Cu2MnSn [Cmcm] by MACE-MPA-0 (machine-learned potential) (remark: without LO-TO splitting) → highest phonon wavenumber at q = 0 (without LO–TO splitting) 193 cm-1
cubic Cu4OS [P-43m] by MACE-MPA-0 (machine-learned potential) (remark: without LO-TO splitting) → highest phonon wavenumber at q = 0 (without LO–TO splitting) 461 cm-1
trigonal CdS2Se2Zn3 [P3m1] by Stillinger-Weber (force field) (remark: without LO-TO splitting) → highest phonon wavenumber at q = 0 (without LO–TO splitting) 449 cm-1
2H graphite (carbon) by r²SCAN+rVV10 (remark: without LO-TO splitting) → highest phonon wavenumber at q = 0 (without LO–TO splitting) 1607 cm-1 [experiment: highest zone-centre phonon = 1588 cm⁻¹ (hexagonal graphite, infrared spectroscopy)]
rhombohedral AgMg [R-3m] by EAM (force field) (remark: doubtful: it relaxed to a cell whose proportions differ from the given one's by over 8%; without LO-TO splitting) → highest phonon wavenumber at q = 0 (without LO–TO splitting) 243 cm-1
monoclinic NbP2Ta [Pc] by DFT (PBEsol) (remark: without LO-TO splitting) → highest phonon wavenumber at q = 0 (without LO–TO splitting) 414 cm-1
monoclinic HfN3Ti2 [C2/c] by DFT (PBEsol) (remark: without LO-TO splitting) → highest phonon wavenumber at q = 0 (without LO–TO splitting) 660 cm-1
CrFe2 [Fmmm] by MEAM (force field) (remark: not the ground state; without LO-TO splitting) → highest phonon wavenumber at q = 0 (without LO–TO splitting) 246 cm-1
monoclinic Cd2MgTe4Zn [Cm] by PET-OMat-S (machine-learned potential) (remark: without LO-TO splitting) → highest phonon wavenumber at q = 0 (without LO–TO splitting) 243 cm-1
orthorhombic Al4Ni3Pt [Cmmm] by MACE-MPA-0 (machine-learned potential) (remark: without LO-TO splitting) → highest phonon wavenumber at q = 0 (without LO–TO splitting) 355 cm-1
tetragonal Ag4S4Ti [I-42m] by DFT (PBEsol) (remark: without LO-TO splitting) → highest phonon wavenumber at q = 0 (without LO–TO splitting) 388 cm-1
hexagonal LaLu [P-6m2] by DFT (PBEsol) (remark: without LO-TO splitting) → highest phonon wavenumber at q = 0 (without LO–TO splitting) 86 cm-1